At the DFT-LDA level, Mg2Pb4I11Br in Pm shows a conduction-band effective mass of 0.27 m_e. At the GFN1-xTB (tight binding) level, Ge3Si3C2 in Pm shows a calculated band gap E$_{g}$ of 0.00 eV. At the r2SCAN+D3(BJ)-ATM level, alpha-CF$_{4}$ shows a V/N of 12.7 Å^3/atom. In the lab, CF4 (C2/c) shows a volume of 13.28 Å³/atom (diffraction). At the DFT (PBEsol) level, ZnMgAu$_{2}$ in #123 (keeping the Au$_{2}$AgZn lattice) shows a N(E) within ~0.2 eV of E$_{F}$ of 0.247 states/eV per atom and a mean Fermi velocity ⟨v$_{F}$⟩ of 10.67 10⁵ m/s. At the SevenNet-l3i5 (machine-learned potential) level, Ni$_{9}$Pt$_{2}$Ge in #139 (I4/mmm chemical order, 56% hetero-pairs) shows a V/N of 11.8 Å^3/atom. According to DFT (PBEsol), HgZn3Se3Te in P3m1 has a V/N of 25.2 Å^3/atom. At the mBEEF level, Pd$_{2}$LaSb in #225 shows a ΔH$_{f}$ of -0.90 eV atom⁻¹. According to OFR2, SnAlAgSc in #47 has a ΔH$_{f}$ of -0.37 eV atom⁻¹. At the v2-sregTM level, NiPdBa$_{2}$Sb$_{2}$ in #187 (biaxially strained by -1.2% in the (0001) plane) shows a calculated band gap E$_{g}$ of 0.00 eV. At the non-SCC DFTB (tight binding) level, SiO$_{2}$ in #230 (biaxially strained by +0.75% in the (111) plane) shows a V/N of 16.5 Å^3/atom. In experiments on unstrained SiO2 (P3221), the volume is 12.58 Å³/atom (298 K, diffraction). According to r2SCAN meta-GGA, AgNiPt$_{4}$ in #123 (spins antiparallel between neighbouring (001) planes) has a V/N of 14.9 Å^3/atom. At the HSE06+D3(BJ) level, C$_{2}$P$_{2}$O$_{6}$S$_{2}$ in #15 (under an applied pressure of 6 GPa) shows a V/N of 12.4 Å^3/atom. At the HSE06 hybrid DFT level, MnCu$_{2}$SiSSe$_{3}$ in #8 shows a threshold energy for strong absorption (10 per micrometer) of 3.110 eV, an optical reflectivity at a wavelength of 589 nm of 23.03 %, a RI at 589 nm of 2.846, an optical extinction coefficient at a wavelength of 589 nm of 0.005, a RI at 193 nm of 2.460 and an optical extinction coefficient at a wavelength of 193 nm of 1.528. According to r2SCAN meta-GGA, YSc6InN8 in C2/m (+3% biaxial strain in the (001) plane) has an a-axis lattice constant of 10.57 Å, a lattice constant b of 4.735 Å, a lattice parameter c of 9.036 Å, a crystal density of 4.827 g/cm^3, an avg. NN distance r$_{NN}$ of 2.241 Å and a minimum distance from In to its nearest neighbors of 2.221 Å. According to vdW-DF-cx, Tl$_{2}$CaSe$_{2}$O$_{8}$ in #166 has a conduction-band effective mass of 1.05 m_e. At the HSE06 hybrid DFT level, Al$_{2}$NaKGe$_{2}$ in #99 (under an applied pressure of 2 GPa) shows a calculated band gap E$_{g}$ of 0.00 eV. According to rev-vdW-DF2, C$_{2}$As$_{2}$F$_{12}$N$_{2}$Te$_{4}$ in #14 (under an applied pressure of 2 GPa) has a calculated band gap E$_{g}$ of 1.46 eV. At the DFT-LDA level, BiCa$_{2}$I in #166 shows a compression modulus of 31 GPa. At the r2SCAN+D3(BJ) level, MnBr$_{2}$ in #12 shows a net spin moment of 0.00 μ_B/atom. At the DFT-LDA level, SnCu$_{5}$Si in #123 (-2% strain applied along the [110] axis) shows a N(E) within ~0.2 eV of E$_{F}$ of 0.286 states/eV per atom. According to r2SCAN meta-GGA, Ni$_{2}$ScSb in #225 (remark: doubtful: it includes the strain energy of another functional's geometry) has a ΔH$_{f}$ of -0.55 eV atom⁻¹. According to r2SCAN meta-GGA, Ba2Sc2O5 in Pbam (at 2 GPa) has a V/N of 15.4 Å^3/atom. According to DFT (PBEsol), Ge$_{2}$STe in #160 (biaxially strained by +1.5% in the (0001) plane) has a calculated direct gap E$_{g}$,dir of 0.291 eV. According to PBEsol+SOC, YPtPdIn in P63mc has a N(E) within ~0.2 eV of E$_{F}$ of 0.562 states/eV per atom.